Crystal & Symmetry & Case & Functional & Remark & Top optical phonon [cm-1] & measured \\
\hline
AsClSe & P3m1 & - & LDA & without LO-TO splitting & 281 & - \\
BaBr$_6$CsSb & P312 & - & PBEsol & without LO-TO splitting & 161 & - \\
S$_3$SnSr & Pnma & using the CaSnS$_3$ cell parameters & PBEsol & without LO-TO splitting & 354 & - \\
Pb$_2$SSe & I4$_1$/amd & - & PBEsol & without LO-TO splitting & 178 & - \\
K2CaGeO4 & I-4 & - & PBEsol & without LO-TO splitting & 727 & - \\
O$_2$RbSc & P6$_3$/mmc & at p = 3 GPa & r2SCAN & without LO-TO splitting & 614 & - \\
Pb4CdS3Se2 & I4mm & +1.5% biaxial strain in the (110) plane & r2SCAN & without LO-TO splitting & 219 & - \\
AgAuSn & F$\bar{4}$3m & - & SevenNet-0 (machine-learned potential) & without LO-TO splitting & 111 & - \\
InSbSSe2 & P3m1 & - & r2SCAN+D3(BJ) & without LO-TO splitting & 232 & - \\
Lu2C3N6 & R-3c & - & PBEsol & without LO-TO splitting & 2245 & highest zone-centre phonon = 2080 cm⁻¹ (infrared) \\
Hg$_2$MgS$_4$Zn & I$\bar{4}$2m & - & r2SCAN & without LO-TO splitting & 335 & - \\
TiCu4 & I4/m & - & EAM (force field) & without LO-TO splitting & 283 & - \\
Al$_3$Ga$_2$Sb$_5$ & Cm & - & PBEsol & without LO-TO splitting & 317 & - \\
Nb$_3$Ta$_4$ & P6/mmm & (0001) in-plane biaxial strain of -3.6%, no out-of-plane cell relaxation & r2SCAN & without LO-TO splitting & 367 & - \\
CrW$_3$ & Pm$\bar{3}$n & - & PBEsol & without LO-TO splitting & 289 & - \\
ε-Mn$_4$N & - & at p = 3 GPa & HSE03 & without LO-TO splitting & 578 & - \\